bismuth antimonide [R3m] | r²SCAN+D4 | interlayer sliding barrier: 11.72 meV Å⁻² | interlayer sliding barrier (at the harder gap if there are two): 11.72 meV Å⁻²
SrAs₂O₄ [C2/m] | r²SCAN+rVV10 | V/N: 17.0 Å³ per atom
InMo₃Te₃(101̄0) slab [P6₃/m] | RPBE | hydrogen adsorption energy calculated with the RPBE functional: 0.60 eV | E_ads of OH (RPBE): -0.135 eV | relative adsorption energy Ead(H) − Ead(OH) at the RPBE level: 0.74 eV
Ca4N2S [Pnma], (010) surface | HSE06, as a correction to r²SCAN+rVV10 | IP (HSE06): 3.16 eV | HSE06 electron affinity: 0.15 eV
AlSbO₃(112̄0) slab [R3m] | r²SCAN+rVV10 | specific surface energy: 1.34 J/m^2
Fe₅Sn [Cmmm] | r2SCAN meta-GGA | formation enthalpy: 0.05 eV per atom
ZrAl₈C₇(0001) slab [R3̄m], sites: 1 | RPA, on RPBE's structures | chlorine adsorption energy in the random phase approximation: -0.31 eV
ordered BiTe₀.₅Se₂.₅(041) slab [Cmcm] | r²SCAN+rVV10 | specific surface energy: 0.23 J/m^2
Sc₃As₂Se(103) slab [Immm] | r2SCAN meta-GGA | specific surface energy: 0.68 J/m^2
KNa₂FeO₃ [Pnma], neutral O vacancy (VO), O-rich conditions | r²SCAN+U | energy of formation: 4.04 eV
RbZn₄P₃ [P4/mmm] | r2SCAN meta-GGA | V/N: 20.6 Å³ per atom; vs experimental value: volume = 20.74 Å³/atom (200 K, diffraction)
ordered HgTe₀.₅S₀.₅ [R3m] | r²SCAN+rVV10 (remark: with most of the surface rearranged) | flatness of the Wulff construction: 1 | Wulff area ratio A_{hkl}/A_total for the dominant form: 64 %
Nb3Mo7 [C2/m], (310) surface | r²SCAN+rVV10 | specific surface energy: 3.44 J/m^2
TbB [Cmcm] | r²SCAN+D4 | V/N: 18.3 Å³ per atom
Pb4InTe5 [I4/mmm], (110) surface | r2SCAN meta-GGA | molecular H₂O adsorption energy (DFT, r2SCAN): -0.36 eV
RbLiSnO₂ [C2/m] | HSE06 hybrid DFT | computed VBM–CBM gap: 2.39 eV